Within MACE-MPA-0 (machine-learned potential), Cd2SnGeSb4 (space group Ama2) (remark: without LO-TO splitting) is found to have a highest optical phonon frequency at Γ of 179 cm-1. TaNi4Al3 (space group P4/mmm) was studied in PET-OMat-S (machine-learned potential) (remark: without LO-TO splitting), where its highest optical phonon frequency at Γ equals 328 cm-1. CmPt2 (space group Fd-3m) was studied in PBEsol (remark: without LO-TO splitting), where its highest optical phonon frequency at Γ equals 231 cm-1. Y2O3 (space group Pbca) (on the lattice of In2O3) was studied in PBEsol (remark: without LO-TO splitting), where its highest optical phonon frequency at Γ equals 681 cm-1. Measurements on unstrained Y2O3 (Ia-3) find a highest zone-centre phonon of 592 cm⁻¹ (powder, Raman). Ti5Ta4Pt (space group P4/mmm) was studied in EAM (force field) (remark: without LO-TO splitting), where its highest optical phonon frequency at Γ equals 233 cm-1. Within HSE06, Ca2LiGa3Al4 (space group P-4m2) (remark: without LO-TO splitting) is found to have a highest optical phonon frequency at Γ of 419 cm-1. Within MACE-MPA-0 (machine-learned potential), Mg4CdBeS6 (space group P2/m) (remark: without LO-TO splitting) is found to have a highest optical phonon frequency at Γ of 528 cm-1. Within PBEsol, Nb3MoC4 (space group I4/mmm) (remark: without LO-TO splitting) is found to have a highest optical phonon frequency at Γ of 624 cm-1. Co2NiCuAl4 (space group Pmm2) was studied in HSE06 (remark: without LO-TO splitting), where its highest optical phonon frequency at Γ equals 376 cm-1. C15H7Cl2N4O2 (space group P21/c) (at 2 GPa) was studied in PET-MAD-S 1.6+D3(BJ) (machine-learned potential) (remark: without LO-TO splitting), where its highest optical phonon frequency at Γ equals 3266 cm-1. Co2CuAl4 (space group I4/mmm) was studied in PET-OMat-S (machine-learned potential) (remark: without LO-TO splitting), where its highest optical phonon frequency at Γ equals 296 cm-1. Within MACE-MPA-0 (machine-learned potential), MoCuCo (space group P21/m) (remark: without LO-TO splitting) is found to have a highest optical phonon frequency at Γ of 224 cm-1. PbCdSe2 (space group P3m1) was studied in SevenNet-l3i5 (machine-learned potential) (remark: without LO-TO splitting), where its highest optical phonon frequency at Γ equals 168 cm-1. CO2 (space group P42/mnm) (at 2 GPa) was studied in rev-vdW-DF2 (remark: without LO-TO splitting), where its highest optical phonon frequency at Γ equals 2276 cm-1. Experiment gives CO2 (alpha-CO2 (cubic), Pa-3) a highest zone-centre phonon of 2344 cm⁻¹ (film, 65 K, infrared transmission spectroscopy). Within SevenNet-l3i5 (machine-learned potential), Zr4NbC5 (space group I4/m) (remark: without LO-TO splitting) is found to have a highest optical phonon frequency at Γ of 567 cm-1. NiAuAgSn2 (space group P3m1) was studied in PET-OMat-S (machine-learned potential) (remark: without LO-TO splitting), where its highest optical phonon frequency at Γ equals 174 cm-1.